Simulation summary

| crystal | space group | system | theory | remark | result | expt. |
|---|---|---|---|---|---|---|
| ilmenite sodium antimonate | - | - | AFQMC on cohesion (with the RPA's size correction) | - | cohesive energy from auxiliary-field quantum Monte Carlo 4.19 eV per atom; fraction of the cohesive energy due to electron correlation 49 % | - |
| Fe5Ge | P4/mmm | double counting: fixed, bands: pbesol, kelvin: 600 | PBEsol+DMFT at 600 K with a fixed double counting, paramagnetic | - | paramagnetic DMFT band gap 0.0 eV; maximum persistent local magnetic moment along one axis in the paramagnetic state (DMFT) 2.18 μB; largest DMFT instantaneous local moment m_inst along the spin quantisation axis 2.54 μB | - |
| Cd3SSe2 | Cc | - | r²SCAN+rVV10 | - | mass density 5.36 g/cc; energy relative to competing phases 3 meV/atom; crystal binding energy relative to isolated atoms 2.82 eV per atom | - |
| indium arsenide | - | - | r²SCAN+rVV10 | - | volume 28.1 Å^3/atom | volume 27.79 Å³/atom (diffraction) |
| GeSi7 | P1 | (031) surface | r2SCAN | may be polar | surface energy per unit area 1.60 J m-2 | - |
| MgO3V | Pnma | - | r²SCAN+U | - | theoretical smallest direct gap 0.71 eV | - |
| CoFe8 | I4/mmm | - | r2SCAN | - | maximum local magnetic moment 2.87 μB; saturation magnetisation μ_0M_s 2.56 T; magnitude of the spin polarization at the Fermi level 66 %; FM stabilisation energy against the most favourable competing order 215 meV per magnetic atom | - |
| CsCl-type iron rhodium | - | - | r2SCAN | - | theoretical bandgap energy 0.00 eV | - |
| Mg3SeS2 | P-3m1 | - | r2SCAN | - | formation enthalpy -1.59 eV per atom | - |
| corundum-type titanium(III) oxide | R-3c | - | a learned potential, Reuss's bound at 300 K, on a structure that the potential relaxed and DFT didn't | - | Reuss-averaged bulk modulus BR at 300 K (ML potential) 211.8 GPa | bulk modulus 208 GPa |
| Ga2GeO5 | Pnnm | - | r²SCAN+rVV10 | - | net magnetic moment μ 0.00 μ_B/atom | - |
| CuMnZr4 | I422 | spin polarisation off | r2SCAN | - | volume 19.0 Å^3/atom | - |